Computed values

We ran N12 on GaSb and found that its volume is 28.6 Å³/atom.
We ran r²SCAN on Rb2PdH2 (space group I4/mmm) and found that its volume is 23.7 Å³/atom.
When ZnSnAsSb (space group #160) is calculated with BEEF-vdW, the volume is 30.1 Å³/atom.
We ran LDA+U on Ti2GeO (space group #160) and found that its volume is 12.7 Å³/atom.
We ran r2SCAN+rVV10 on C3Ge2Si (space group #156) and found that its volume is 11.3 Å³/atom.
When HfWSi (space group #46) is calculated with r²SCAN, the volume is 16.2 Å³/atom.
We ran BEEF-vdW on Pd (space group #63) and found that its volume is 15.8 Å³/atom. In the lab, Pd (Fm-3m) shows a volume of 14.75 Å³/atom (diffraction).
We ran HSE12s on BaAgI5Br (space group #1) and found that its volume is 48.1 Å³/atom.
When MgPbSe2 (space group #164) is calculated with LDA, the volume is 23.8 Å³/atom.
We ran HSE06 on Li3NbSe2Te2 (space group #35) and found that its volume is 33.7 Å³/atom.
When LaCuPdAu (space group #47) is calculated with TPSS, the volume is 19.7 Å³/atom.
When Ba2ZrSnO6 (space group #225) (at p = 2 GPa) is calculated with rigid-ion Morse (force field), the volume is 14.2 Å³/atom.
When wurtzite BN is calculated with HSE06, the volume is 5.8 Å³/atom. In experiments on BN (F-43m), the volume is 5.91 Å³/atom (diffraction).
When Ca4N2ClI (space group R-3m) (-2.4% biaxial strain in the (11-20) plane) is calculated with GAM, the volume is 21.1 Å³/atom.
We ran OFR2 on CrAs2 (space group #12) (+3% strain applied along the [001] axis) and found that its volume is 15.2 Å³/atom.
When ZnCN2 (space group #166) is calculated with mBEEF, the volume is 10.9 Å³/atom. When ZnCN2 (I-42d) is measured, the volume is 13.16 Å³/atom (293 K, diffraction).
When MgHfN2 (space group #141) is calculated with PET-OMat-S (machine-learned potential), the volume is 11.3 Å³/atom.
When HfRuTiSi2 (space group #119) is calculated with PBEsol, the volume is 15.5 Å³/atom.
We ran optB88-vdW on VMo2 (space group P-3m1) and found that its volume is 15.0 Å³/atom.
We ran r2SCAN+D3(BJ) on LaScO3 (space group #194) and found that its volume is 15.0 Å³/atom. Experimentally, LaScO3 (Pnma) has a volume of 13.31 Å³/atom (diffraction).
We ran PBEsol on calcite CaCO3 (space group #167) and found that its volume is 12.2 Å³/atom. In the lab, CaCO3 (R-3c) shows a volume of 12.22 Å³/atom (diffraction).
When Al3P2As (space group #119) ((001) biaxial strain, ε = +0.5%) is calculated with Hartree-Fock, the volume is 21.9 Å³/atom.
We ran r²SCAN on CaPd2P4 (space group #139) and found that its volume is 18.9 Å³/atom.
When AgSn2 (space group #225) ((111) biaxial strain, ε = +1.6%) is calculated with HSEsol, the volume is 24.6 Å³/atom.